Simulation summary

[OFR2] wolframite-type gallium orthoniobate: V/N = 10.6 Å3/atom [experiment: GaNbO4 (C2): volume = 12.59 Å³/atom (diffraction)]
[PET-OMAD-S (machine-learned potential)] Cu₄Pt₄Au (Imm2): V/N = 13.7 Å3/atom
[r²SCAN] Ti₃VN₂ (Imma): V/N = 11.9 Å3/atom
[PET-OMAD-S+D3(BJ) (machine-learned potential)] CoAsO₄ (C2/m): V/N = 10.4 Å3/atom
[PBEsol] La₄In₂O (I4/mmm): V/N = 28.7 Å3/atom
[PBEsol] CrWB8 (Pmmm): V/N = 7.9 Å3/atom
[PBEsol] MgCd₃Zn₂Te₅S (Cm): V/N = 29.9 Å3/atom
[r²SCAN] K2PdCd2Cl8 (C2/m): V/N = 25.6 Å3/atom
[r2SCAN+D3(BJ)] OsOBr₂ (Immm): V/N = 21.0 Å3/atom
[PET-OMAD-S (machine-learned potential)] Pd₃Ag₂Sb (P2/m): V/N = 16.2 Å3/atom
[SevenNet-l3i5 (machine-learned potential)] LaRuCo₂ (R3m): V/N = 18.4 Å3/atom
[MACE-MPA-0 (machine-learned potential)] Rh₄CoNi₅ (C2/m): V/N = 12.4 Å3/atom